Crystal; Symmetry; System; Theory; Remark; Computed lowest direct bandgap [eV]; experiment
brookite TiO2; Pbca; +3.6% shear strain between [010] and [001]; DFT-LDA; -; 2.294; unstrained TiO2 (brookite, Pbca): band gap 3.0 eV
Ba2ZrPbO6; P4/mmm; -; r2SCAN meta-GGA; -; 1.282; -
MoSeTe; P-6m2; -; PBE+D3(BJ); -; 0.682; -
InAl5N6; P3m1; +1.8% shear strain between [0001] and [11-20]; HSE06@PBE; -; 2.616; -
anatase-type ZrO2; -; (110) in-plane biaxial strain of -1%; GW (G0W0 from PBE); -; 5.852; unstrained ZrO2 (monoclinic, P21/c): smallest direct gap 5.3 eV (electron energy loss spectroscopy)
Si2CN4; Aea2; (001) in-plane biaxial strain of +2.4%; PBE+D3(BJ); -; 4.382; -
Pb3SeO6; Cmcm; -; HSE06@PBE; -; 3.237; -
TaYO4; P-4m2; -; PBE0@PBE; -; 5.489; TaYO4 (C2/c): band gap 5.0 eV (transmittance)
spinel Ga2MnO4; -; -; r2SCAN meta-GGA; -; 1.574; -
orthorhombic perovskite PbBaO3; -; -; r2SCAN meta-GGA; -; 0.389; -
GeSe2; I-42d; ε_[001] = +4.5%, uniaxial; HSE06 hybrid DFT; -; 2.509; unstrained GeSe2 (P21/c): band gap 2.5 eV (crystalline)
ZnAl2S4; Fd-3m; -; GGA-PBEsol; -; 2.401; -
ZnCdH2F2; Cmmm; -; PBE+D3(BJ); -; 1.355; -
Zn6SeTe5; P3m1; -; HSE06@PBE; -; 1.596; -
YGaP2; P3m1; -; PBE0; -; 2.243; -
Ga4Se3S; P3m1; -; HSE06@PBE; -; 1.634; -
BiGaInBr; P63mc; -; vdW-DF-cx; doubtful: the gap is so narrow that the bands may be crossed or inverted; 0.157; -
In3Se2S; Cm; -; DFT-LDA; -; 0.336; -
TiNaKO3; C2/c; -; GGA-PBE; -; 3.754; -
SiO2; Cc; ε_[010] = -1.2%, uniaxial; TPSS; -; 6.269; unstrained SiO2 (P42/mnm): optical gap 8.75 eV (single crystal, 290 K, optical absorption threshold)
niningerite (MgS); -; -; DFT-LDA; -; 3.588; -
MoSeS; -; freestanding sheet; GFN1-xTB (tight binding); -; 1.367; -
Ga2AlSb3; Imm2; -3% uniaxial strain along [100]; HSE06@PBE; doubtful: the k-mesh, or the interpolation on it, may be too coarse; 1.130; -
AuSbSSe; R3m; at p = 2 GPa; HSE06@PBE; -; 2.034; -